Within RPBE, ScNi (Pm-3m) is found to have a lattice parameter a of 3.2033 Å. Experiment gives it a = 3.171 Å (diffraction).
Within r²SCAN+rVV10, rutile-type TiO2 with 5 Hf substituted for Ti per 8 formula units (one special quasirandom structure, stress-free, Imm2 symmetry, parent rutile axes with a ≤ b) (remark: not checked against measurements) is found to have a lattice parameter a of 4.750 Å, a lattice constant b of 4.750 Å, a unit cell parameter c of 3.117 Å, a V/Z of 35.16 Å³ and a maximum angular distortion of the unit cell from 90° of 0.7 deg.